Calculated properties

r2SCAN meta-GGA gives the gallium aluminum antimonide Ga5AlSb6 in P3m1 (under 1.5 GPa) a volumetric strain of -2.561 %.

PBEsol+D3(BJ) gives Bi3Sb in R3m (+1% biaxial strain in the (0001) plane) a theoretical bandgap of 0.00 eV.

mBJ predicts that RbMg2BO3F2 in R32 has a CBM effective mass of 0.70 m_e.

r2SCAN meta-GGA gives TiMoAl6 intermetallic in C2/m an E_f of -0.41 eV atom⁻¹.

r2SCAN meta-GGA gives ordered Si3.5Ge1.5C2 in R3m (-2.25% biaxial (0001) strain at constant perpendicular cell length) a DOS within ~0.4 eV of EF of 0.221 states/eV per atom.

LAK predicts that the tin lead silicide Sn2PbSi in Pmm2 (-1.5% (001) biaxial strain) has a volume per atom of 34.2 Å³ per atom.

DFT (PBEsol) gives cubic BaZrO3 in Pm-3m (at 6 GPa) a CBM effective mass of 0.44 m_e.

HSEsol gives the zirconium vanadium selenide ZrVSe4 in Pc (+1.6% (001) biaxial strain) a net magnetization of 0.17 Bohr magnetons per atom.

PBE+U predicts that corundum-type Co4Nb2O9 has an E_f of -2.12 eV atom⁻¹.

WC predicts that CsAgF3 in I4/mcm (+1.6% biaxial strain in the (001) plane) has a DOS within ~0.2 eV of EF of 0.214 states/eV per atom, a strain energy of 0.648 meV per atom and a mean biaxial stress (tension positive) of 0.683 GPa.

DFT (PBE) gives the yttrium aluminum gallium nitride YAlGa2N4 in Pm a harmonic average of the effective mass of holes over crystal directions of 2.973 m_e, a shear modulus (VRH average) of 61.74 GPa and an E_VRH of 162.7 GPa.

r2SCAN meta-GGA predicts that IrCo2NiAl4 intermetallic in Pmmm (-2.25% (001) biaxial strain) (remark: doubtful) has a volume per atom of 11.8 Å³ per atom.

SevenNet-l3i5 (machine-learned potential) predicts that the lanthanum gadolinium copper oxide LaGdCuO4 in Cmmm has an E_f of -2.64 eV atom⁻¹.

MACE-MPA-0+D3(BJ) (machine-learned potential) predicts that K5SeCl3 in P-62m has an E_f of -1.56 eV atom⁻¹.

DFT (PBEsol) predicts that the cadmium mercury sulfide CdHg2S3 in P3m1 has a calculated density of 6.674 g/cm³, a mean nearest-neighbour (NN) spacing of 2.539 Å, a length of lattice vector a of 4.154 Å, a length of lattice vector c of 10.15 Å and a mean S-site bond distance (CN = 4) of 2.542 Å.

rev-vdW-DF2 predicts that W3SnS6Se2 in Pm (+3% biaxial strain in the (001) plane) has a DOS within ~0.4 eV of EF of 0.186 states/eV per atom.

Experimentally, unstrained Te (P3121) has a hole mass of 0.19 m_e. DFT (PBE) predicts that trigonal Te in P3121 (-1.5% biaxial strain in the (10-10) plane) (remark: doubtful: the gap is so narrow that the bands may be inverted) has a harmonic average of the effective mass of holes over crystal directions of 0.152 m_e.

DFT (PBE) predicts that CaCdAsBr in Pmm2 has a CBM effective mass of 0.25 m_e.

r2SCAN meta-GGA gives the lithium terbium manganese oxide LiTbMn6O8 in R3 (remark: 4f levels left out) a theoretical band gap on the k-point mesh, which may exceed the true gap (0 if below 0.1 eV) of 0.56 eV.

MACE-MPA-0 (machine-learned potential) gives Ga12PbSn intermetallic in P4/mmm (under 6 GPa) a volume per atom of 27.7 Å³ per atom.

r2SCAN meta-GGA gives the zinc nickel antimonide ZnNiSb2 in P-3m1 a DOS within ~0.2 eV of EF of 0.392 states/eV per atom and a Fermi-surface average of vF of 5.914 10⁵ m/s.

DFT (PBEsol) gives the vanadium nitride V4N in Pm-3m (remark: without LO-TO splitting) a top zone-centre optical mode of 731 cm^-1.

HSE06 hybrid DFT predicts that ordered AlP0.25As0.75 in P3m1 has a theoretical bandgap of 2.35 eV.

r2SCAN meta-GGA predicts that Mg3ZnO4 in P4/mmm (at 20 GPa) (remark: without LO-TO splitting) has a top zone-centre optical mode of 680 cm^-1.

MACE-MPA-0 (machine-learned potential) gives the zirconium molybdenum oxide ZrMoO5 in Pm a softest optical mode frequency at q = 0 (negative if unstable) of -228.7 cm^-1.

DFT (PBEsol) predicts that ordered CuIn0.5Al0.5O2 in Imm2 (-2% (100) biaxial strain) has a harmonic average of the effective mass of holes over crystal directions of 2.756 m_e, a strain energy of 11.47 meV per atom and a mean biaxial stress (tension positive) of -7.703 GPa.

r2SCAN meta-GGA predicts that ordered WGe0.5Si0.5O4 in I-4 has a DOS within ~0.4 eV of EF of 0.396 states/eV per atom.

HSE06@PBE gives NaYC2O6 in C2 (+0.8% uniaxial strain along [100]) a theoretical minimum direct band gap of 6.786 eV.

GFN1-xTB (tight binding) gives β-GaN (+0.8% (001) biaxial strain) a strain energy of 0.770 meV per atom and a mean biaxial stress (tension positive) of 1.175 GPa.

DFT (PBEsol) gives the scandium indium nitride Sc2InN3 in C2/m (under uniaxial strain of -0.75% in the [001] direction) a strain energy of 0.717 meV per atom and a uniaxial stress (tension positive) of -2.455 GPa.

LDA+SOC predicts that Ca7La intermetallic in P-6m2 (-3% (0001) biaxial strain) has a DOS within ~0.2 eV of EF of 1.542 states/eV per atom.

As measured, Ru (P63/mmc) has a volume of 13.55 Å³/atom (diffraction). DFT-LDA predicts that face-centered cubic Ru has a volume per atom of 13.2 Å³ per atom.